| formula | symmetry | system | functional | remark | result | experiment |
|---|---|---|---|---|---|---|
| rhombohedral LiSc$_2$TaO$_6$ | No. 146 | - | MACE-MPA-0 (machine-learned potential) | - | G$_{Hill}$ 60.97 GPa; polycrystalline Young's modulus (Hill) 150.7 GPa; elastic modulus C$_{11}$ 216.6 GPa; elastic modulus C$_{12}$ 82.30 GPa; elastic modulus C$_{13}$ 34.12 GPa; elastic modulus C$_{33}$ 149.8 GPa | - |
| Sn2Ge3Si3 | Cm | - | optB88-vdW | doubtful: it includes the strain energy of another functional's geometry | Ge$_5$Si$_3$–Sn$_5$Si$_3$ mixing energy (Cm endmembers as reference) 12.08 meV atom⁻¹ | - |
| hexagonal HfAlB$_4$ | No. 191 | superlattice period 2 + 2 | DFT (PBEsol) | - | resistivity ρ at 300 K 11.1 μΩ·cm | - |
| Hf3Si | I4/mmm | - | hybrid DFT (HSE06) | - | theoretical electronic band gap 0.00 eV | - |
| cubic platinum pernitride | No. 205 | uniaxial strain ε = +0.75% along [001] | DFT (r2SCAN) | - | strain energy 1.188 meV atom⁻¹; tension-positive uniaxial stress 5.383 GPa | - |
| rhombohedral BaB$_2$HfO$_6$ | No. 148 | - | M05-2X | - | theoretical minimum direct band gap 9.852 eV | - |
| tetragonal LaCoAl$_5$ | No. 123 | at 3 gigapascals | MACE-MPA-0 (machine-learned potential) | - | V/N 17.8 Å^3/atom | - |
| orthorhombic Sc$_3$NiCu$_2$ | No. 65 | - | hybrid DFT (HSE06) | - | lowest optical-branch frequency at the BZ center (negative for an imaginary mode) 53.51 cm-1 | - |
| monoclinic ordered Cd$_{0.25}$Hg$_{0.75}$Te$_{0.25}$Se$_{0.75}$ | No. 8 | - | DFT (PBEsol) | - | G$_{Hill}$ 14.28 GPa; polycrystalline Young's modulus (Hill) 39.02 GPa; Γ-point frequency of the computational cell's topmost phonon branch 180.6 cm-1; CdHg$_3$Se$_4$–CdHg$_3$Te$_4$ mixing energy (I-42m endmembers as reference) 5.770 meV atom⁻¹; ν$_H$ 0.366; aggregate compressional wave velocity V$_P$ 3.014 km s⁻¹ | - |
| MgZnGa | F-43m | - | hybrid DFT (HSE06) | - | V/N 19.4 Å^3/atom | - |
| Pb2SSe | C2/m | - | hybrid DFT (HSE06) | - | theoretical electronic band gap 0.86 eV | PbS0.5Se0.5 (alloy, Fm-3m): band gap 0.33 eV (300 K) |
| rhombohedral Sr$_3$VPO$_8$ | No. 160 | - | PBE0 | - | theoretical electronic band gap 6.42 eV | - |